Calculated properties

compound, space group, system, functional, remark, result, measured
Hf2ZrS3Se3, -, "atomically thin sheet, +2% uniaxial strain along a shortest lattice vector", DFT-PBEsol, doubtful, average electron effective mass 0.39 m_e, -
monoclinic WMoSi4, P2, -1% biaxial strain in the (001) plane, DFT-PBEsol, -, theoretical energy band gap 0.00 eV, -
SnCd4S4Se, R3m, -, rev-vdW-DF2, -, density of electronic states g(E) within roughly 0.2 eV on either side of the Fermi level 0.101 states/eV per atom, -
PbZnO2, P4mm, -, rev-vdW-DF2, -, average electron effective mass 0.72 m_e, -
chalcopyrite CuGaSe2, -, -0.5% uniaxial strain along [110], revPBE+D3(BJ), -, mean atomic volume 21.5 Å3/atom, "unstrained CuGaSe2 (I-42d): volume 21.76 Å³/atom (293 K, diffraction)"
orthorhombic LaLuO3, Pnma, -, HSE06@PBE, -, theoretical energy band gap 7.27 eV, "optical gap 5.6 eV (at an unstated temperature, on a single crystal)"
TiO2-II, -, +1.6% uniaxial strain along [001], MACE-MPA-0 (machine-learned potential), -, strain energy 2.031 meV/atom; longitudinal stress in uniaxial tension (+) or compression (−) 3.873 GPa, -
orthorhombic LiAsCr4O8, Imm2, -, PW91, -, maximum local spin moment 2.653 μ_B, -
Al2GeSiO7, Cm, -0.5% biaxial strain in the (001) plane, DFT-PBE, -, mean atomic volume 10.7 Å3/atom, -
MgPb2S2Se, Imm2, +0.5% biaxial strain in the (100) plane, GLLB-SC, -, theoretical min. direct gap 1.967 eV, -
Li2MnCoP2, P-4m2, "+1% biaxial strain in the (001) plane, other dimensions held", MACE-MPA-0 (machine-learned potential), without LO-TO splitting, highest phonon wavenumber at q = 0 (without LO–TO splitting) 348 cm^-1, -
rhombohedral NiW, R-3m, on the lattice of NiFe, DFT-PBEsol, -, mean nearest-neighbour (NN) spacing 2.473 Å; average of the 12 shortest interatomic distances from the W site 2.480 Å, -
tetragonal Zr3GeO8, I-42m, +0.8% biaxial strain in the (001) plane, PET-OMat-S+D3(BJ) (machine-learned potential), -, mean atomic volume 11.2 Å3/atom, unstrained Zr3GeO8 (I-42m): volume 10.91 Å³/atom (diffraction)
hcp Ru, P63/mmc, -, DFT-PBEsol, -, mean atomic volume 13.3 Å3/atom, volume 13.57 Å³/atom (diffraction)
monoclinic ScTaO4, P21, +1% uniaxial strain along [100], DFT-PBE, -, strain energy 0.775 meV/atom; longitudinal stress in uniaxial tension (+) or compression (−) 2.453 GPa, -
SrTiNi2Sb2, R3m, -, MACE-MPA-0 (machine-learned potential), -, formation energy -0.62 eV per atom, -